DFT results

| Formula | Symmetry | Case | Theory | Calculated band-gap energy [eV] | lab value |
|---|---|---|---|---|---|
| ZrTaNi2Ge4 | P4mm | - | HISS | 0.00 | - |
| Hf2Pt2InSb | I-42d | (110) surface, 8.9 Å film | r2SCAN+D3(BJ) | 0.00 | - |
| N₃V₄ | - | (100)-oriented film, about 8 Å thick | DFT (r2SCAN) | 0.00 | - |
| SnGe7Se8 | Cm | - | GW (G0W0 from HSE06) | 1.33 | - |
| CoIn₂ | Fddd | (100)-oriented surface, 3.9 Å film | hybrid DFT (HSE06) | 0.00 | - |
| Ag₄Ga₅Zn₂ | C2/m | (001)-oriented surface, 12.6 Å film | DFT (LDA) | 0.00 | - |
| Ca3Mg4La | P4/mmm | (110) surface, 11.1 Å film | r2SCAN+SOC | 0.00 | - |
| CuPbY | - | (10-10)-oriented film, about 8 Å thick, with Au for the outermost Cu | DFT (r2SCAN) | 0.00 | - |
| Br₂Zn | I-42d | (110)-oriented surface, 6.1 Å film | HSE12 | 5.05 | - |
| KO3Br | R3m | - | HSE06@PBE | 5.02 | - |
| F₂O₃Sr₂Ti | P4/nmm | - | HSE12s | 4.36 | band gap = 3.36 eV (powder, 295 K, diffuse reflectance) |
| GeTe₄Zn₂ | I-42m | (101)-oriented surface, 16.0 Å film | DFT-PBEsol | 0.67 | - |
| CGeV₂ | R3m | (11-20)-oriented surface, 7.4 Å film | hybrid DFT (HSE06) | 0.00 | bulk CGeV2 (MAX phase, P63/mmc): band gap = 0 eV (a metal, no gap) |
| Pt₃Rh₅ | P4/mmm | - | DFT-PBEsol | 0.00 | - |
| La2Se3S | Imm2 | - | hybrid DFT (HSE06) | 2.00 | - |
| Mo₃N₂ | R-3c | - | hybrid DFT (HSE06) | 0.00 | - |
| NbTa₈ | I4/mmm | - | TPSS | 0.00 | - |
| Mo₃NbS₈ | Cm | - | HSE12s | 0.00 | - |
| C₃Si₂W | Imm2 | (010)-oriented surface, 14.3 Å film | HISS | 0.00 | - |
| SrZrPd2 | P4/mmm | - | hybrid DFT (HSE06) | 0.00 | - |
| AsIrTe | - | (010)-oriented film, about 12 Å thick, with S for the outermost Te | GW (G0W0 from PBE) | 1.22 | - |
| ordered Sn₀.₅Ge₀.₅Se₂ | C2/c | freestanding sheet, 1 layer | HSE06+D3 | 1.04 | - |
| Cu₈PbPt₆Sn | P-1 | - | vdW-DF-cx | 0.00 | - |
| Ge₂Mg₄PdPt | - | (11-20)-oriented film, about 9 Å thick, with Hg for the outermost Mg | hybrid DFT (HSE06) | 0.00 | - |
| Al₃Co₂ | R-3m | - | HSE12 | 0.00 | - |
| Al₂Ru | Fddd | (010)-oriented surface, 8.0 Å film | HSE03 | 0.00 | bulk Al2Ru (Fddd): band gap = 0.3 eV (polycrystal, 95% dense, Arrhenius fit of resistivity above 500 K) |
| AlAsGa₂Sb₂ | P1 | - | MS2 | 0.68 | - |
| Cu₂LaY | Fm-3m | (110)-oriented surface, 9.9 Å film | DFT-PBEsol | 0.00 | - |
| Cl₄KTl | I4₁/a | (001)-oriented surface, 11.3 Å film | mBEEF | 3.13 | - |
| AuScSn | P6₃mc | (10-10)-oriented surface, 15.7 Å film | hybrid DFT (HSE06) | 0.00 | - |
| CaSb | R3m | - | rev-vdW-DF2 | 0.00 | - |
| 1T-NbSe₂ | - | - | HSE12 | 0.00 | NbSe2 (P63/mmc): band gap = 0 eV (a metal, no gap) |